tetragonal AuInGeS4 [I-4]; B1WC; calculated energy gap 2.05 eV
rhombohedral ZnPb3Se2Te2 [R3m]; HSE; calculated energy gap 1.05 eV
hexagonal Ga5C3N [P63mc], cell parameters taken from Al5C3N; r²SCANh; calculated energy gap 1.46 eV
PbGe4O9 [C2]; GW (G0W0 from r²SCAN); calculated energy gap 5.47 eV
orthorhombic BaCr2O5 [Pmmn], +4.5% uniaxial deformation along [001], cell otherwise fixed; HSE; calculated energy gap 2.83 eV
Y4CoPtPd [P2/m]; HSEsol+SOC; calculated energy gap 0.00 eV
tetragonal Sc3Ru2Ga [P4/mmm]; r²SCAN+D3(BJ)-ATM; calculated energy gap 0.00 eV
tetragonal In8P7Sb [P-4m2], cell parameters taken from In8As7Sb; GGA-PBEsol; calculated energy gap 0.00 eV
Sr2CaBr6 [C2/m], -1.5% uniaxial strain along [001]; GLLB-SC; calculated energy gap 7.67 eV
orthorhombic Cd3Hg2Te5 [Imm2]; GGA-PBEsol; calculated energy gap 0.00 eV
rock-salt TbTe, ε_biax = -1% in the (110) plane; HSE; calculated energy gap 0.00 eV
cubic Ni2SiS4 [Fd-3m]; HSE; calculated energy gap 0.00 eV
trigonal AgGaSe2 [P3m1]; DFT-LDA; calculated energy gap 0.00 eV; vs observed: AgGaSe2 (I-42d): band gap 1.8 eV
monoclinic NaLiGaSbS4 [P2/m], cell parameters taken from NaLiScSbS4; revPBE0; calculated energy gap 1.79 eV
monoclinic In2Ga2S5Se [C2]; GGA-PBEsol (remark: doubtful: the gap is so narrow that the bands may be crossed or inverted); calculated energy gap 0.05 eV
tetragonal Ni5Ag2Sb [I4/mmm]; r²SCAN; calculated energy gap 0.00 eV
monoclinic CI4 [C2/c]; B3LYP; calculated energy gap 2.33 eV
hexagonal Ga2TeSe [P63mc], ε_biax = +1.6% in the (0001) plane; TASK; calculated energy gap 1.30 eV; vs observed: GaTe0.5Se0.5 (alloy, monoclinic, C2/m): band gap 1.8 eV (nanostructure, photoluminescence)
trigonal Ni4Cu5Sn3 [P3m1], ε_biax = +0.5% in the (11-20) plane; HSE; calculated energy gap 0.00 eV
tetragonal V2CoNiSi2 [P-4m2], ε_biax = +0.5% in the (001) plane; optB88-vdW; calculated energy gap 0.00 eV
tetragonal CdZnTe2 [P-4m2]; HSEsol; calculated energy gap 1.59 eV
monoclinic CoPdB2 [P21/c], uniaxial strain ε = -1% along [010]; PBEsol+DMFT; calculated energy gap 0.00 eV
GaAl3P4 [Amm2]; MVS; calculated energy gap 2.13 eV
rhombohedral Ge2Bi2S2Te3 [R3m], ε_biax = +1.6% in the (0001) plane; HSE; calculated energy gap 0.85 eV